First-principles data

fluorite-type Al$_2$Cu by PBE => a 5.783 Å, crystallographic density D$_x$ 4.035 g/cm³, mean nearest-neighbour (NN) spacing 2.504 Å, minimum atomic pair distance r$_{min}$ 2.504 Å [lab value: Al2Cu (θ, I4/mcm): density = 4.36 g/cm³]
HfSeTe (P3m1), isolated sheet, 3 layers by PBE+D3(BJ) => mean nearest-neighbour (NN) spacing 2.734 Å, thickness between the outermost atoms 16.16 Å, avg. interlayer spacing 6.391 Å
copper thiochromite (I4$_1$/amd), Pt at the Cr position, 1 in 8 by MACE-MPA-0 (machine-learned potential) => substitution energy E$_{sub}$ 1.19 eV
KAgBr$_2$(10$\bar{1}$0) (P$\bar{3}$m1), 14.7 Å film by PW91 => γ$_{surf}$ 0.14 J/m2
CdZn$_2$Se$_3$(11$\bar{2}$0) (P3m1), 6.2 Å film by HSE06@PBE => calculated direct gap E$_g$,dir 2.560 eV
CoNiSi$_4$ (P4/mmm), neutral Co vacancy, 24-atom cell, from the pure elements by PBEsol => formation enthalpy 3.26 eV
molybdenum trisulfide (Imma), neutral Mo-on-S antisite (2-fold site), 32-atom cell by GFN1-xTB (tight binding) => electronic density of states near the Fermi level (within about 0.4 eV) 0.579 states/eV per atom
ZrWC(11$\bar{2}$0) (P3m1), 6.3 Å film by PBE => electronic density of states near the Fermi level (within about 0.2 eV) 0.661 states/eV per atom
half-Heusler ScAuSn by PET-MAD-S 1.6 (machine-learned potential) => volume 22.5 Å³/atom [lab value: volume = 22.04 Å³/atom (diffraction)]
ScSn$_3$ (P6$_3$/mmc), neutral interstitial C, 24-atom cell, Sc-rich by r2SCAN (remark: doubtful: it includes the strain energy of another functional's geometry) => formation enthalpy 1.69 eV
MnFeCoGa (F-43m), neutral Fe-on-Co antisite, 32-atom cell, from the pure elements by MACE-MPA-0 (machine-learned potential) => formation enthalpy 0.31 eV
CrFeTe$_2$(010) (Imm2), 5.7 Å film by PBE => total magnetic moment per atom 1.74 μB/atom